First-principles data

With DFT (PBEsol), we obtain for triclinic Pb2Li2KCl8 in P-1 a density of states within about 0.4 eV of the Fermi level of 0.223 states/eV per atom.
With r²SCAN+SOC, we obtain for tetragonal Ga3MoZr4 in I4/mcm (external pressure of 16 GPa) a density of states within about 0.4 eV of the Fermi level of 0.796 states/eV per atom.
With r2SCAN meta-GGA, we obtain for monoclinic ordered Ti0.5Zr0.5N in C2/m (+1.6% [010] uniaxial strain, lateral dimensions fixed) a density of states within about 0.4 eV of the Fermi level of 0.394 states/eV per atom, an energy relative to the unstrained cell of 3.754 meV/atom and a uniaxial stress, positive in tension of 7.116 GPa.
With DFT (PBEsol), we obtain for Ir5Ni2Ge4 in P3m1 a density of states within about 0.4 eV of the Fermi level of 0.577 states/eV per atom.
Calculations on triclinic P9Se4S2 in P-1 (at the lattice parameters of As9Se4S2) with DFT (PBEsol) yield a density of states within about 0.4 eV of the Fermi level of 0.335 states/eV per atom.
Calculations on rhombohedral Al4Pt2V in R-3m (+1% uniaxial strain parallel to [1-100]) with r2SCAN meta-GGA (remark: not the ground state) yield a density of states within about 0.4 eV of the Fermi level of 0.392 states/eV per atom, an energy relative to the unstrained cell of 1.133 meV/atom and a uniaxial stress, positive in tension of 2.356 GPa.
Calculations on triclinic Fe9O10 in P-1 with MVS (remark: not the ground state) yield a density of states within about 0.4 eV of the Fermi level of 0.410 states/eV per atom, a spin polarisation near the Fermi level of -100 % and a largest spin moment on one atom of 3.846 μB.
Calculations on monoclinic Ni3Ti in P21/m with DFT (PBEsol) yield a density of states within about 0.4 eV of the Fermi level of 0.889 states/eV per atom and an energy relative to the I4/mmm structure of -0.62 meV/atom.
With r2SCAN meta-GGA, we obtain for rhombohedral lanthanum orthoferrite in R-3c (ferromagnetic alignment) a density of states within about 0.4 eV of the Fermi level of 0.210 states/eV per atom, a spin polarisation near the Fermi level of -28.73 % and a largest spin moment on one atom of 4.096 μB. Measurements on LaFeO3 (Pnma) find an ordered moment of 4.4 μB (for Fe, at 110 K, by neutron diffraction, on a polycrystal).
Calculations on Ti6RuTeSe in P-62m with r²SCAN+SOC yield a density of states within about 0.4 eV of the Fermi level of 0.816 states/eV per atom and an energy relative to the P-6 order of 0.928 meV/atom.
Calculations on WAlS4 in Pmmm with HSE06 hybrid DFT yield a density of states within about 0.4 eV of the Fermi level of 0.258 states/eV per atom.
Calculations on monoclinic RhIrMn3Se8 in Cm (external pressure of 2 GPa) with DFT-LDA (remark: not the ground state) yield a density of states within about 0.4 eV of the Fermi level of 0.686 states/eV per atom, a spin polarisation near the Fermi level of -1.26 % and a largest spin moment on one atom of 3.285 μB.
With HSE06+D3(BJ), we obtain for trigonal Pt2Zr2Se5Te3 in P3m1 (ε_biax = +2.4% in the (0001) plane) a density of states within about 0.4 eV of the Fermi level of 0.235 states/eV per atom.
Calculations on CoCd2 in Fddd with BEEF-vdW yield a density of states within about 0.4 eV of the Fermi level of 0.705 states/eV per atom, a spin polarisation near the Fermi level of -42.48 % and a largest spin moment on one atom of 1.259 μB.
With DFT-LDA, we obtain for orthorhombic CrPdO4 in Cmmm (++− spin pattern) a density of states within about 0.4 eV of the Fermi level of 0.477 states/eV per atom, a spin polarisation near the Fermi level of 9.49 % and a largest spin moment on one atom of 1.140 μB.
Calculations on triclinic Ga2AlZn3Hf in P1 with DFT (PBEsol) yield a density of states within about 0.4 eV of the Fermi level of 0.289 states/eV per atom and an energy relative to the C2/m order with 67% unlike pairs of 2.265 meV/atom.
With PBEsol+SOC, we obtain for rhombohedral VSb3Se8 in R-3m a density of states within about 0.4 eV of the Fermi level of 0.396 states/eV per atom, a largest spin moment on one atom of 1.301 μB and a largest orbital moment on one atom, in size of 0.027 μB.
Calculations on Os2Au5Si in Pbam (on the lattice of Fe2Au5Si) with HSE06 hybrid DFT yield a density of states within about 0.4 eV of the Fermi level of 0.437 states/eV per atom.
Calculations on orthorhombic W3VO8 in Immm (-3.6% uniaxial strain parallel to [001]) with SCAN+rVV10 yield a density of states within about 0.4 eV of the Fermi level of 0.311 states/eV per atom, a spin polarisation near the Fermi level of -19.86 % and a largest spin moment on one atom of 1.853 μB.
Calculations on monoclinic SnInCd2 in P21/m (at the lattice parameters of Ag2InSn) with r2SCAN meta-GGA yield a density of states within about 0.4 eV of the Fermi level of 0.360 states/eV per atom.
With r²SCAN+SOC, we obtain for monoclinic Al4Ir6Rh3Ag3 in Cm (external pressure of 8 GPa) a density of states within about 0.4 eV of the Fermi level of 0.761 states/eV per atom.
Calculations on orthorhombic Sc4PSeS2 in Imma (Imma chemical order, 46% hetero-pairs) with DFT (PBEsol) yield a density of states within about 0.4 eV of the Fermi level of 0.430 states/eV per atom and an energy relative to the P2/m order of -0.722 meV/atom.
Calculations on ZrNbW4Cr2N4 in I4mm with r2SCAN meta-GGA yield a density of states within about 0.4 eV of the Fermi level of 0.340 states/eV per atom.
Calculations on orthorhombic FeVTa6 in Cmmm with r2SCAN meta-GGA yield a density of states within about 0.4 eV of the Fermi level of 0.996 states/eV per atom, a spin polarisation near the Fermi level of -5.48 %, a largest spin moment on one atom of 1.431 μB and an energy relative to the I4/mmm order of -23.79 meV/atom.
With DFT (PBEsol), we obtain for tetragonal PdNiCo10Mn8 in I4/mmm ((001) in-plane biaxial strain of +2.4%, no out-of-plane cell relaxation) a density of states within about 0.4 eV of the Fermi level of 1.173 states/eV per atom, a spin polarisation near the Fermi level of 21.23 %, a largest spin moment on one atom of 2.787 μB, an energy relative to the unstrained cell of 17.31 meV/atom and a mean in-plane stress, positive in tension of 9.652 GPa.
With SG4, we obtain for tetragonal InNiZrLi in P4/nmm a density of states within about 0.4 eV of the Fermi level of 0.582 states/eV per atom and an energy relative to the F-43m order of 211.2 meV/atom.
With r2SCAN meta-GGA, we obtain for Zr8C4O in P-4m2 (+1.5% biaxial strain in the (001) plane) a density of states within about 0.4 eV of the Fermi level of 0.499 states/eV per atom, an energy relative to the unstrained cell of 8.074 meV/atom and a mean in-plane stress, positive in tension of 5.350 GPa.
With DFT (PBEsol), we obtain for rhombohedral Fe8VHf3 in R3m (remark: doubtful) a density of states within about 0.4 eV of the Fermi level of 1.092 states/eV per atom, a spin polarisation near the Fermi level of -16.10 % and a largest spin moment on one atom of 1.729 μB.
With DFT-LDA, we obtain for Si7C6Ge in R3m (at 1 GPa) (remark: doubtful: the average over energy may be far from the value at the Fermi level itself, and can even change the other way) a density of states within about 0.4 eV of the Fermi level of 0.124 states/eV per atom.
With GFN1-xTB (tight binding), we obtain for trigonal Ge3Si2C in P3m1 (external pressure of 8 GPa) a density of states within about 0.4 eV of the Fermi level of 0.196 states/eV per atom.
Calculations on monoclinic PtCoMg4Ba2 in Pm with HSEsol yield a density of states within about 0.4 eV of the Fermi level of 0.473 states/eV per atom, a spin polarisation near the Fermi level of -0.71 % and a largest spin moment on one atom of 1.925 μB.
Calculations on monoclinic GaAs5 in Cc (external pressure of 6 GPa) with r²SCAN-L yield a density of states within about 0.4 eV of the Fermi level of 0.314 states/eV per atom.